{"formula": "barium disulfide", "sg": "I4/mcm, no. 140", "case": "+0.5% isotropic strain within the (001) plane", "xc": "PBEsol", "average volume per atom [A^3/atom]": 26.8, "experimental value": "unstrained BaS2 (C2/c): volume = 29.04 Å³/atom (diffraction)"}
{"formula": "L21 GaMnCo₂", "case": "uniaxially strained by +3% along [111]", "xc": "PET-OMat-S (machine-learned potential)", "average volume per atom [A^3/atom]": 11.7}
{"formula": "copper gallium scandium sulfide Cu₂GaScS₄", "sg": "I-42m, no. 121", "case": "keeping the Cu₂GaAlS₄ lattice", "xc": "N12-SX", "calculated smallest direct gap [eV]": 2.445}
{"formula": "Ga₃AgAs₂Se₂", "sg": "P-4m2, no. 115", "case": "biaxially strained by +2.4% in the (110) plane, cell otherwise fixed", "xc": "r2SCAN", "frequency of the lowest Γ-point optical mode (negative values denote imaginary frequencies) [1/cm]": 32.49}